Computed values

Compound	Space group	System	Method	Remark	Result	measured
RhIn2	P4/mmm	-	r2SCAN-L	doubtful	electronic density of states near the Fermi level (within about 0.2 eV) 0.507 states/eV per atom	-
NiRh2Mg3	Cmmm, no. 65	-	DFT-LDA	-	electronic density of states near the Fermi level (within about 0.2 eV) 0.467 states/eV per atom	-
Ta2P3	P-6m2, no. 187	lattice fixed to that of Mo2P3	WC	-	electronic density of states near the Fermi level (within about 0.2 eV) 0.603 states/eV per atom	-
Sn2Ge3C	Cm, no. 8	-	r2SCAN meta-GGA	-	electronic density of states near the Fermi level (within about 0.2 eV) 0.046 states/eV per atom	-
MgCd4Te5	R-3m, no. 166	-	rev-vdW-DF2	-	electronic density of states near the Fermi level (within about 0.2 eV) 0.421 states/eV per atom	-
GaTi3	Pmmn, no. 59	-	DFT-LDA	-	electronic density of states near the Fermi level (within about 0.2 eV) 0.934 states/eV per atom	-
La2Cu2GeZn	P-6m2, no. 187	-	SG4	-	electronic density of states near the Fermi level (within about 0.2 eV) 0.974 states/eV per atom	-
CrW2Si2C5	P3m1, no. 156	-	HSE12	-	electronic density of states near the Fermi level (within about 0.2 eV) 0.166 states/eV per atom; spin polarization ratio near the Fermi energy 23.46 %; highest spin moment of any atom 2.363 μB	-
CsInBr3	Fm-3m	on the lattice of CsInCl3	DFT (PBEsol)	-	electronic density of states near the Fermi level (within about 0.2 eV) 0.187 states/eV per atom	-
Cu2PtMn	I4/mmm, no. 139	-	DFT (PBEsol)	-	electronic density of states near the Fermi level (within about 0.2 eV) 0.414 states/eV per atom; Fermi-surface average of v_F 5.837 10⁵ m/s; spin polarization ratio near the Fermi energy -12.94 %; highest spin moment of any atom 3.650 μB	-
ZnZr5	P-62m, no. 189	+2.25% [1-100]/[11-20] shear strain	HISS	-	electronic density of states near the Fermi level (within about 0.2 eV) 0.497 states/eV per atom; E(ε) − E(0) 2.027 meV per atom; shear stress σ_s 1.302 GPa	-
GaMnSi	I4/mmm, no. 139	-	PBEsol+SOC	-	electronic density of states near the Fermi level (within about 0.2 eV) 0.627 states/eV per atom	-
VSe4	P4/mcc	on the lattice of NbSe4	SCAN	-	electronic density of states near the Fermi level (within about 0.2 eV) 0.336 states/eV per atom	-
PtCo3Al4	P4/mmm	-	HSE06 hybrid DFT	-	electronic density of states near the Fermi level (within about 0.2 eV) 0.141 states/eV per atom; VRH shear modulus G 125.0 GPa; Hill Young's modulus E_H 311.2 GPa; C11 407.4 GPa; C12 79.85 GPa; C13 133.5 GPa	-
Nb3BeTa2	R-3m, no. 166	-	r2SCAN meta-GGA	-	electronic density of states near the Fermi level (within about 0.2 eV) 0.854 states/eV per atom	-
Al2TiSi	I-4m2, no. 119	-	TPSS	-	electronic density of states near the Fermi level (within about 0.2 eV) 0.230 states/eV per atom; Fermi-surface average of v_F 2.886 10⁵ m/s	-
L10 IrV	P4/mmm, no. 123	-0.5% (100) biaxial strain	HSE06 hybrid DFT	-	electronic density of states near the Fermi level (within about 0.2 eV) 0.757 states/eV per atom; Fermi-surface average of v_F 5.882 10⁵ m/s; E(ε) − E(0) 1.166 meV per atom; mean in-plane stress (negative in compression) -2.836 GPa	-
ZnAgAu2	P4/mmm, no. 123	at 6 GPa	MS-B86bl	-	electronic density of states near the Fermi level (within about 0.2 eV) 0.279 states/eV per atom; Fermi-surface average of v_F 9.993 10⁵ m/s	-
WBa2O4	I4/mmm, no. 139	-	MN15-L	-	electronic density of states near the Fermi level (within about 0.2 eV) 0.358 states/eV per atom	-
SrAuSn	P63/mmc	-	WC	doubtful: it relaxed to a cell whose proportions differ from the given one's by over 8%	electronic density of states near the Fermi level (within about 0.2 eV) 0.648 states/eV per atom	-
hcp Ni	P63/mmc	+4.5% shear strain between [1-100] and [11-20]	DFT (PBEsol)	-	electronic density of states near the Fermi level (within about 0.2 eV) 1.981 states/eV per atom; Fermi-surface average of v_F 1.990 10⁵ m/s; spin polarization ratio near the Fermi energy -82.79 %; highest spin moment of any atom 0.673 μB; E(ε) − E(0) 7.041 meV per atom; shear stress σ_s 4.678 GPa	unstrained Ni (Fm-3m): ordered moment = 0.62 μB (for Ni, neutron scattering)
Eu4Sb2O	I4/mmm, no. 139	-	optB86b-vdW+U	-	electronic density of states near the Fermi level (within about 0.2 eV) 0.027 states/eV per atom; spin polarization ratio near the Fermi energy 97.79 %; highest spin moment of any atom 6.750 μB	-
W2NbC2	R-3m, no. 166	-	r2SCAN+SOC	-	electronic density of states near the Fermi level (within about 0.2 eV) 0.394 states/eV per atom	-
δ-AuSn	P63/mmc	+1% uniaxial strain along [11-20]	DFT (PBEsol)	-	electronic density of states near the Fermi level (within about 0.2 eV) 0.323 states/eV per atom; Fermi-surface average of v_F 11.35 10⁵ m/s; intraband plasma frequency ω_p (isotropic average) 7.356 eV; direction-averaged resistivity scaling figure of merit (ρ_0λ) 10.91 10⁻¹⁶ Ω m²	-
SbRh3	Pm-3m, no. 221	-1.2% (001) biaxial strain	PBEsol+SOC	-	electronic density of states near the Fermi level (within about 0.2 eV) 0.604 states/eV per atom; Fermi-surface average of v_F 3.163 10⁵ m/s; E(ε) − E(0) 4.568 meV per atom; mean in-plane stress (negative in compression) -4.063 GPa	-
delta-WN	P-6m2, no. 187	-	optB86b-vdW	-	electronic density of states near the Fermi level (within about 0.2 eV) 0.510 states/eV per atom; Fermi-surface average of v_F 7.139 10⁵ m/s	-
AgCo3C	Pm-3m, no. 221	-	LDA (VWN)	-	electronic density of states near the Fermi level (within about 0.2 eV) 1.389 states/eV per atom; spin polarization ratio near the Fermi energy -76.53 %; highest spin moment of any atom 0.719 μB	-
Ta3TiSi2	Fmm2, no. 42	+1% (001) biaxial strain	r2SCAN meta-GGA	-	electronic density of states near the Fermi level (within about 0.2 eV) 0.572 states/eV per atom; E(ε) − E(0) 4.168 meV per atom; mean in-plane stress (negative in compression) 4.094 GPa	-
Sn5Sr	P6/mmm, no. 191	-	optB86b-vdW	doubtful	electronic density of states near the Fermi level (within about 0.2 eV) 0.467 states/eV per atom	-
Au2TiNb2	I4/mmm, no. 139	lattice fixed to that of Nb2VAu2	HSE06 hybrid DFT	-	electronic density of states near the Fermi level (within about 0.2 eV) 0.714 states/eV per atom	-
Ca2Pd3Si	R-3m	-1% biaxial strain in the (11-20) plane	r2SCAN meta-GGA	-	electronic density of states near the Fermi level (within about 0.2 eV) 0.275 states/eV per atom; E(ε) − E(0) 2.310 meV per atom; mean in-plane stress (negative in compression) -2.108 GPa	-
Ag3AuCu2Sn2	Amm2	-	DFT-LDA	-	electronic density of states near the Fermi level (within about 0.2 eV) 0.257 states/eV per atom	-